## YLa2O3 [P-3m1]
r2SCAN results
atomic volume: 16 Å^3/atom

## Sn3TlLi6 [P2_1/m]
r2SCAN results
RMS Fermi velocity vF,rms: 6.14 10⁵ m/s
intraband plasma frequency for a-axis polarisation: 3.32 eV
ωp,b: 3.69 eV
ħω_p,c: 2.92 eV

## TbLiCs2Cl6 [Fm-3m]
r2SCAN results
shear modulus μ: 12 GPa
Young's modulus: 31 GPa

## AlTaNi2 [Fm-3m]
phonons alone in r2SCAN, at 300 K results
electronic mean free path ℓ at room temperature calculated with r²SCAN: 2.2 nm

## RhCoS4 [P2_1/c]
r2SCAN results
ρ_calc: 5.34 g cm⁻³
formation energy with respect to competing phases: 6 meV per atom
cohesive energy: 4.18 eV/atom
Fermi-level density of states: 0.23 per eV per atom

## NaV3O7 [C2]
HSE06, on the structure from r2SCAN+U, of the electrons alone, at long wavelengths results
refractive index n: 2.096
birefringence δ: 0.070

## tetragonal thallium indium telluride [I4/mcm]
Boltzmann equation in r2SCAN+rVV10 results
Wigner coherence term as a fraction of the total lattice thermal conductivity at room temperature (r2SCAN, Boltzmann transport): 11.00 %
r2SCAN Boltzmann-transport lattice thermal conductivity anisotropy (highest/lowest direction) at room temperature: 3.22
minimum principal component of κph(300 K) from the BTE at the r²SCAN level: 0.31 W/mK
r2SCAN BTE mode-averaged phonon linewidth normalized by frequency at room temperature: 5.90 %
mean κ_lat at room temperature obtained by solving the phonon Boltzmann equation with r2SCAN force constants: 0.54 W/mK
experiment: thermal conductivity = 0.5 W/(m K) (295 K)

## BaSi2-type barium digermanide
AMSET without the carriers' screening of phonons (r2SCAN's bands fitted to HSE06's, with spin-orbit coupling) results
electron mobility at 600 K (AMSET): 16 cm2/V·s
AMSET power factor at 600 K and optimal electron doping: 17.4 μW/(cm K²)
thermoelectric power from AMSET for 10¹⁹ electrons/cm³ at 600 K: -422 μV K⁻¹
maximum figure of merit zT under electron doping at 600 K using an assumed lattice thermal conductivity: 0.56
electron mobility μe at 600 K along the second-highest-mobility axis (AMSET): 18 cm2/V·s
electron POP scattering rate at 600 K (undoped crystal): 131.7 per ps